First-principles data

| Formula | Space group | Case | Theory | Remark | V/N [A^3/atom] | expt. |
|---|---|---|---|---|---|---|
| SnPb4Se5 | R-3m | - | DFT (PBEsol) | - | 28.0 | - |
| CoIn2 | Fddd | P = 7.5 GPa | HSE06 hybrid DFT | - | 16.8 | CoIn2 (Fddd) at ambient pressure: volume 18.46 Å³/atom (diffraction) |
| TaVNi6 | Pmm2 | +2.4% (010) biaxial strain | PET-OMat-S (machine-learned potential) | - | 12.1 | - |
| CdSnBi2 | Fm-3m | P = 1.5 GPa | r2SCAN meta-GGA | - | 27.9 | - |
| COSe | R3m | P = 2 GPa | HSE06+D3 | - | 20.3 | - |
| Na2AlFeO4 | P2/m | - | DFT (PBEsol) | - | 10.0 | - |
| Cd5MnPt6 | Immm | - | HSE12 | - | 16.8 | - |
| Ti5Mg2 | C2/m | under uniaxial strain of +1.5% in the [010] direction | DFT (PBEsol) | - | 17.6 | - |
| CaRhIn2 | Cmcm | - | SevenNet-l3i5 (machine-learned potential) | - | 22.8 | - |
| UNiSb2 | P4/nmm | - | DFT-LDA | not the ground state | 20.1 | - |
| 1T-niobium(IV) sulfide | P-3m1 | P = 1.5 GPa | rev-vdW-DF2 | - | 18.7 | - |
| W3S2Se2Te2 | P3m1 | - | r²SCAN+D3(BJ) | - | 21.7 | - |
| Sn3SeTe2 | I4/mmm | under uniaxial strain of +1% in the [001] direction | MS-B86bl | - | 30.7 | - |
| LiGe2 | R-3m | under uniaxial strain of +2% in the [0001] direction | DFT-LDA | - | 18.7 | - |
| Al4SiC4 | P63mc | - | HSE06 hybrid DFT | - | 11.1 | volume 11.20 Å³/atom (298 K, diffraction) |
| Freon 13 (CClF3) | Cmc2_1 | P = 4 GPa | MACE-MPA-0+D3(BJ) (machine-learned potential) | - | 13.3 | - |
| CFN | P4/nmm | - | DFT-LDA | - | 14.9 | - |
| CdHgSe2 | P4/mmm | - | PET-OMAD-S (machine-learned potential) | - | 22.5 | - |
| Hf2Nb2Ge3 | C2/m | - | PET-MAD-S 1.6 (machine-learned potential) | - | 18.1 | - |
| Pb3P2Se6 | P-3 | +1% uniaxial strain along [1-100] | DFT (PBEsol) | - | 27.9 | - |
| Ga2AsBi | I-42d | - | DFT (PBEsol) | - | 27.0 | - |
| digallium pentatelluride (Ga2Te5) | I4/m | - | HSE06 hybrid DFT | - | 32.4 | - |
| cadmium monoxide (CdO) | P6_3mc | P = 16 GPa | vdW-DF3-opt2 | - | 13.6 | CdO (Fm-3m) at ambient pressure: volume 12.94 Å³/atom (diffraction) |
| Nb2Mo3Se10 | Cm | at 3 GPa | r²SCAN+D3(BJ) | - | 19.8 | - |
| TaTiCo3Al3 | Pmm2 | - | DFT (PBEsol) | - | 13.4 | - |
| Ni7Ge | P-6m2 | +1.2% (0001) biaxial strain | SevenNet-l3i5 (machine-learned potential) | - | 11.3 | - |
| Fe3CoPt4Ni4 | Pmm2 | - | EAM (force field) | - | 12.0 | - |
| V6WPd | Cmmm | - | MACE-MPA-0 (machine-learned potential) | - | 13.9 | - |
| GaBN2 | P3m1 | - | rev-vdW-DF2 | - | 12.1 | - |
| Ti5In2 | C2/m | under uniaxial strain of -2% in the [001] direction | r2SCAN meta-GGA | - | 18.1 | - |
| W3MoO12 | I4mm | -2% (110) biaxial strain | HSE06 hybrid DFT | - | 13.6 | - |
| NbW2Mo8 | C2/m | -1.2% (001) biaxial strain | r2SCAN meta-GGA | - | 15.7 | - |